optB86b-vdW run on tetragonal GeLaPRu2 (I4mm, tetragonal) finished: density = 8.33 g/cm³, states at Fermi level = 0.489 per eV per atom
DFT-r2SCAN run on tetragonal HNaPd (P4/mmm, tetragonal) finished: formation energy = -0.22 eV/atom
isotropic Eliashberg theory in PBEsol run on trigonal GeIr3Mg2 (P-3m1, trigonal) finished: superconducting temperature by isotropic Eliashberg theory = 0.0 K
r2SCAN+rVV10 with independent particles and HSE06's gap, where absorption reaches 1 per μm run on hexagonal Rb3S2Se (P-62m, hexagonal) (remark: by direct transitions alone, 1.44 eV above the indirect gap) finished: photon energy at which absorption reaches 1 per μm = 3.56 eV
DFT-r2SCAN run on monoclinic S3Sb2 (C2/m, monoclinic) finished: density = 4.18 g/cm³, energy above competing phases = 70 meV/atom, cohesive energy = 3.02 eV/atom [experimental value: S3Sb2 (Pnma): cohesive energy = 3.12 eV per atom (heats of formation); S3Sb2 (stibnite, Pnma): density = 4.63 g/cm³ (calculated from X-ray cell)]
r2SCAN+rVV10 run on orthorhombic BaFSbTe2 (Pmn21, orthorhombic) finished: formation energy = -1.74 eV/atom
PBE with independent particles and PBE's gap, where absorption reaches 1 per μm run on rhombohedral As2Li2Sr2Te (R-3m, rhombohedral), gap: own, wavelength: 589, thickness: 500 finished: photon energy at which absorption reaches 1 per μm = 0.91 eV
DFT-r2SCAN run on triclinic FeP4Si4 (P1, triclinic) finished: density = 3.39 g/cm³, energy above competing phases = -24 meV/atom, cohesive energy = 4.36 eV/atom
DFT-r2SCAN run on Sc3P (Pnma) finished: magnetic moment = 0.00 μB/atom
r2SCAN, for the best-conducting or the mean polarisation run on orthorhombic Hg2NaSr (Amm2, orthorhombic) finished: energy of the lowest plasmon for the best-conducting or the mean polarisation = 3.06 eV
DFT-r2SCAN run on orthorhombic BaCaP2Zn (Cmc21, orthorhombic) finished: density = 4.07 g/cm³, energy above competing phases = -30 meV/atom, cohesive energy = 3.63 eV/atom
DFT-r2SCAN run on tetragonal AgGaGeS4 (I-4, tetragonal) finished: magnetic moment = 0.00 μB/atom
r2SCAN+rVV10 run on monoclinic Ga2InSe3 (C2/m, monoclinic) finished: calculated Kane energy of the transition across the least direct gap = 2.65 eV
DFT-r2SCAN run on tetragonal AcNaO2 (I41/amd, tetragonal) finished: electronic permittivity = 3.49, lowest optical vibration = 73 cm⁻¹, highest vibration at Γ, with the longitudinal shift = 534 cm⁻¹, frequency of Na in step with its own copies = 168 cm⁻¹
DFT-HSE06 run on tetragonal InRbSe2 (I4/mcm, tetragonal) finished: calculated least direct gap = 2.71 eV
r2SCAN+rVV10 run on rhombohedral ordered PdTe1.5Se1.5 (R-3m, rhombohedral) finished: volume = 22.6 Å³/atom
DFT-r2SCAN run on tetragonal N4WZn3 (I-42m, tetragonal) finished: magnetic moment = 0.00 μB/atom
DFT-HSE06 run on rhombohedral ClNZr (R-3m, rhombohedral) finished: calculated band gap = 2.75 eV [experimental value: band gap = 2.5 eV]
r2SCAN+rVV10 run on cubic perovskite F3PbRb finished: volume = 21.7 Å³/atom
r2SCAN+rVV10 run on trigonal PtTe (P-3m1, trigonal) finished: magnetic moment = 0.00 μB/atom
r2SCAN+rVV10 run on rhombohedral Cu3K3N2 (R-3m, rhombohedral) finished: calculated band gap = 1.51 eV
DFT-r2SCAN run on orthorhombic SeZr2 (Pnnm, orthorhombic) finished: calculated band gap = 0.00 eV
DFT-r2SCAN run on tetragonal AcBiTeTh (P4/mmm, tetragonal) finished: magnetic moment = 0.00 μB/atom
DFT-r2SCAN run on trigonal K3O14V5 (P31m, trigonal) finished: density = 3.02 g/cm³, energy above competing phases = -12 meV/atom, cohesive energy = 5.53 eV/atom